Computed values

compound	symmetry	case	functional	result	observed
Li2CO3	C2/m	-	r²SCAN	volume 8.9 Å³ per atom	Li2CO3 (C2/c): volume 9.88 Å³/atom (diffraction)
AuNiPdSn	P3m1	-	GGA-PBEsol	density 12.02 g/cm³; mean distance to the nearest neighbour 2.593 Å; lattice constant a 3.101 Å; lattice constant c 7.979 Å; mean distance from the Au site to its 12 nearest neighbours 2.966 Å	-
SnSi3	P3m1	-	GGA-PBE	elastic constant C44 36.28 GPa	-
FeSi-type OsSi	-	-	HSE06@PBE	computed smallest direct gap 1.123 eV	band gap 0.34 eV (cubic FeSi type, 300 K)
jadeite (NaAlSi2O6)	C2/c	+1.5% biaxial strain in the (001) plane	r²SCAN	hole mass (harmonic mean over directions) 2.502 m_e; energy relative to the unstrained cell 3.581 meV/atom; mean in-plane stress, positive in tension 3.904 GPa	-
TaV3O8	Cmmm	+1.6% (100) biaxial strain, out-of-plane dimension fixed	GGA-PBE	largest spin moment on one atom 1.336 μB	-
Al4As3Sb	Cm	+4.5% (010) biaxial strain, out-of-plane dimension fixed	GGA-PBEsol	mean electron effective mass 0.07 electron masses	-
Ga3AlP3Sb	Amm2	-	GFN1-xTB (tight binding)	lowest optical phonon at the zone centre (negative if imaginary) 34.22 cm⁻¹	-